Simulation summary

intermetallic CsCu7Sn8 in P-3m1 | LDA | theoretical bandgap 0.00 eV
Na2Li8O5 (sodium lithium oxide) in C2/m | evGW0 | theoretical bandgap 7.06 eV
half-Heusler ScPtSb in F-43m | HSE06 | theoretical bandgap 0.96 eV
VO2(M1) | HSE06 | theoretical bandgap 1.23 eV [experimental value: band gap = 0.6 eV (monoclinic M1)]
intermetallic NiRh2Bi6 in P21/c | r2SCAN | theoretical bandgap 0.00 eV
In2Se3 in R3m | HSE06 | theoretical bandgap 1.22 eV [experimental value: band gap = 1.25 eV (alpha (3R), rhombohedral layered, 300 K, scanning tunnelling spectroscopy)]
CaLu2HfSe6 (calcium lutetium hafnium selenide) in C2/m | r2SCAN | theoretical bandgap 1.58 eV
AlNbCl8 (aluminum niobium chloride) in Cmcm | HSE06 | theoretical bandgap 3.25 eV
Li6TlSn8Br24 (lithium thallium tin bromide) in P-1 | HSEsol | theoretical bandgap 2.29 eV
intermetallic YPd5Bi2 in I4/mmm | r2SCAN | theoretical bandgap 0.00 eV
intermetallic MgPdAu2 in P4/mmm | r2SCAN | theoretical bandgap 0.00 eV
BaSrI4 (barium strontium iodide) in P212121 | r²SCAN+rVV10 | theoretical bandgap 4.26 eV
GeSi38BC39As in P1 | DD-r²SCANH with spin-orbit coupling | theoretical bandgap 3.28 eV
Mg5In4Ga2O8(PO4)4 in C2/m | HSE06 | theoretical bandgap 4.73 eV
Hf4C2N in C2/m | r2SCAN | theoretical bandgap 0.00 eV
LaB9 (lanthanum boride) in P-3m1 | r²SCAN+rVV10 | theoretical bandgap 0.00 eV
MgIn2Te4 in Pmn21 | HSE06 | theoretical bandgap 1.64 eV
CaLaAlTiO6 in R3 | HSE06 | theoretical bandgap 4.77 eV
Sr2Ca(SO4)F4 in Pmma | HSE06 | theoretical bandgap 7.05 eV
AgAlP2S6 in P-31c | HSE06 | theoretical bandgap 2.84 eV
Si7C7H9 in C2/m | DD-r²SCANH | theoretical bandgap 4.89 eV
Ni2In2O7 (nickel indium oxide) in Imma | r2SCAN | theoretical bandgap 1.04 eV
PbAl2O4 (lead aluminum oxide) in Cm | HSE06 | theoretical bandgap 4.56 eV
Cr22VReO72 in Cm | HSE06 | theoretical bandgap 1.67 eV
CaHfGe2Se6 in R3 | HSE06+D3 | theoretical bandgap 2.05 eV
CdZn3O4 (cadmium zinc oxide) in Cmcm | r2SCAN | theoretical bandgap 0.77 eV [experimental value: CdZn3O4 (alloy, P63mc): band gap = 2.46 eV (film, near-band-edge luminescence)]
Lu3BiS6 (lutetium bismuth sulfide) in P21/m | HSE06 | theoretical bandgap 2.27 eV
RuRhGe3 in P-4c2 | r2SCAN | theoretical bandgap 0.00 eV
RaBa3Al8O16 in P-31m | r2SCAN | theoretical bandgap 4.96 eV
beta-Si3N4 in P63/m | HSE06 | theoretical bandgap 5.79 eV [experimental value: Si3N4 (amorphous): band gap = 5.0 eV (approximate value)]
ZnAu3O4 in R-3m | HSE06 | theoretical bandgap 1.41 eV
Bi2(SO4)2(S2O3) in Cc | HSE06 | theoretical bandgap 4.80 eV